crystal & symmetry & case & method & remark & result & measured \\
\hline
Pt-Ag-Au compound Pt₂Ag₅Au₅ & #47 & SL with (m, n) = (1, 1) & DFT-r2SCAN & - & density 15.60 g/cm³; mean distance to the nearest neighbour 2.860 Å; lattice constant a 4.068 Å; lattice constant b 4.113 Å; lattice constant c 12.18 Å; mean distance from Ag to its 12 nearest neighbours 2.891 Å & - \\
W-Ir-Pt compound W₂IrPt & #10 & SL with (m, n) = (2, 2) & r2SCAN-L & doubtful: it includes the strain energy of another functional's geometry & formation energy -0.2 eV/atom & - \\
MgZrCo4 & F-43m & - & DFT-HSE06 & - & magnetic moment 1.0 μB/atom & - \\
A15 Mo3Ge & Pm-3n & - & PET-MAD-S 1.6 (machine-learned potential) & - & volume 15 Å³/atom & - \\
ordered Hf₂In₀.₅Ga₀.₅C & #166 & SL with (m, n) = (2, 2) & DFT-r2SCAN & - & density 11.36 g/cm³; mean distance to the nearest neighbour 2.456 Å; lattice constant a 3.297 Å; lattice constant c 85.95 Å; mean distance from Ga to its 12 nearest neighbours 3.107 Å; mean distance from In to its 12 nearest neighbours 3.213 Å & - \\
BaCrNiAs2 & I-4m2 & - & DFT (LDA) & - & magnetic moment 0.4 μB/atom & - \\
Cd₄MgHgSe₄Te₂ & #31 & SL with (m, n) = (2, 2) & PET-MAD-S 1.6 (machine-learned potential) & - & bulk modulus 43 GPa & - \\
LaMn2 & Fd-3m & - & PET-OMat-S (machine-learned potential) & not the ground state & volume 18 Å³/atom & - \\
Au-Al-Zn compound AuAlZn & #123 & SL with (m, n) = (2, 2) & DFT (LDA) & doubtful: it includes the strain energy of another functional's geometry & formation energy -0.2 eV/atom & - \\
ordered MnFe₂Sn₀.₅Si₀.₅ & #123 & SL with (m, n) = (1, 1) & rMS-RPBEl & - & magnetic moment 0.8 μB/atom & - \\
strontium nickel platinum germanide SrNiPtGe & #10 & SL with (m, n) = (1, 1) & DFT-PBEsol & - & computed band gap 0.0 eV & - \\
Lu2TaNbO8 & C2 & 1 + 1 superlattice & DFT-PBEsol & - & volume 12 Å³/atom & - \\
W-Pt compound WPt₂ & #71 & - & revTPSS & doubtful: it includes the strain energy of another functional's geometry & formation energy -0.3 eV/atom & - \\
gadolinium hydride GdH₃ & #194 & - & DFT-r2SCAN & - & magnetic moment 1.8 μB/atom & - \\
anatase TiO₂ & - & - & WC & - & computed band gap 2.1 eV & band gap 3.2 eV (anatase, bulk) \\
ordered FeCo₂Al₀.₅Ga₀.₅ & #123 & SL with (m, n) = (1, 1) & DFT-r2SCAN & - & computed band gap 0.0 eV & - \\
Fe-Ni-Zn-Cd compound FeNiZn₄Cd₂ & #123 & - & PBEsol+SOC & - & density of states within about 0.4 eV of the Fermi level 0.498 states/eV per atom; largest spin moment on one atom 2.219 μB; largest orbital moment on one atom, in size 0.086 μB & - \\
hafnium oxide HfO₂ & #31 & - & DFT-r2SCAN & - & volume 11 Å³/atom & HfO2 (P21/c): volume 11.53 Å³/atom (diffraction) \\
Al2SeSCl2 & Pm & - & CAM-B3LYP & - & median energy of the optical transitions 11.85 eV & - \\
Fe-Co-Pd-Ni compound Fe₂CoPdNi₄ & #123 & SL with (m, n) = (1, 1) & DFT-PBEsol & - & formation energy 0.0 eV/atom & - \\
potassium europium oxide KEuO₂ & #166 & - & DFT-PBEsol & - & formation energy -2.5 eV/atom & - \\
ordered Ta₀.₅Nb₀.₅Te₂ & #156 & SL with (m, n) = (4, 4) & r2SCAN+D3(BJ)-ATM & doubtful: it includes the strain energy of another functional's geometry & formation energy -0.5 eV/atom & - \\
CuAgAs₂S₂ & #14 & SL with (m, n) = (2, 2) & PET-OMAD-S (machine-learned potential) & - & bulk modulus 59 GPa & - \\
ordered RbZnAs₀.₅P₀.₅ & #164 & SL with (m, n) = (2, 2) & DFT-HSE06 & - & computed band gap 1.1 eV & - \\